r2SCAN+rVV10 predicts that the (011) surface of Zn$_2$NI (Pnma) (another cut) (remark: may be polar) has a surface energy of 1.11 J/m2.
r2SCAN meta-GGA gives Ba$_2$CuNiN$_2$ (P2$_1$/m) (no spin) a density of 5.72 g/cm³, a cohesive energy of 4.22 eV/atom and a states at Fermi level of 0.307 per eV per atom.
r2SCAN meta-GGA predicts that Ac$_2$ThN$_2$ (P-3m1) has a density of 9.60 g/cm³, an energy above competing phases of 90 meV/atom, a cohesive energy of 5.68 eV/atom and a states at Fermi level of 0.57 per eV per atom.
r2SCAN meta-GGA predicts that Pt$_4$Si (I4/mcm) has a volume of 15.2 Å³/atom.
r2SCAN gives GaSe, doped with 10^16.2 cm⁻³ Zn, grown at 600 °C with anion share 1 (remark: an upper limit) a log10 of the compensating charge per cm³ of 12.
Measurements on CaCuSb (P63/mmc) find a volume of 23.29 Å³/atom (diffraction). r2SCAN+rVV10 gives CaCuSb (P63/mmc) a volume of 23.0 Å³/atom.
r2SCAN meta-GGA predicts that Nd$_2$Rh$_2$CuGe$_3$ (Amm2) (remark: 4f moments left out) has a net moment of 0.00 μB/atom.
Measurements on YOF (R-3m) find a band gap of 7.2 eV (powder). G0W0 from r2SCAN gives YOF (P-3m1) a computed band gap by G0W0 of 7.40 eV.
r2SCAN meta-GGA gives the (112) surface of Li$_2$BaPt$_2$ (I4/mmm) a surface energy of 0.74 J/m2.
HSE06 hybrid DFT predicts that K$_3$Bi$_7$Se$_{12}$ (P-3) has a computed band gap of 1.56 eV.
r2SCAN+rVV10 gives ThIn₂Br₆ (C2/c) a net moment of 0.00 μB/atom.
r2SCAN+rVV10 predicts that the (001) surface of Rb$_2$YbI$_2$Cl$_2$ (I4/mmm) has a surface energy of 0.14 J/m2.